CrF3 (R-3c, No. 167)
functional: HSE06+D3
remark: D3 may have made this false
spin moment of Cr: 2.42 μB
lab value: ordered moment = 3 μB (rhombohedral VF3 type, for Cr, neutron diffraction)

Cr3Si (Pm-3n)
functional: r²SCANh
spin moment of Cr: 3.11 μB

Cr2HgSe4 (Fd-3m, No. 227)
functional: RPBE
spin moment of Cr: 2.92 μB
lab value: ordered moment = 3 μB (for Cr, 2 K, saturation magnetization per Cr ion)

A15 Cr3Ir
functional: LDA
spin moment of Cr: 0.00 μB

L12 CrPt3
functional: revPBE+D3
spin moment of Cr: 2.67 μB
spin moment of Pt: 0.04 μB
lab value: ordered moment = 2.22 μB (for Cr, 300 K, ordered alloy), ordered moment = 0.27 μB (Cu3Au (L1_2) type, for Pt, 298 K, antiparallel to Cr moment, neutron diffraction)

spinel Cr2HgS4
functional: HSE06
spin moment of Cr: 2.87 μB
lab value: ordered moment = 2.7 μB (for Cr, give or take 0.1, at 1.5 K, by neutron diffraction, on a powder)

CrP4 (C2/c)
functional: r2SCAN
spin moment of Cr: 1.49 μB

B20 CrSi
functional: r²SCAN+rVV10
spin moment of Cr: 1.98 μB

Cr5Se8Tl (C2/m, No. 12)
functional: LDA
spin moment of Cr: 2.27 μB

C3Cr7 (Pnma, No. 62)
functional: r²SCAN0
spin moment of Cr: 3.12 μB

A15 Cr3Ga
functional: revPBE
spin moment of Cr: 0.00 μB

B3Cr5 (I4/mcm, No. 140)
functional: vdW-DF-cx
spin moment of Cr: 0.00 μB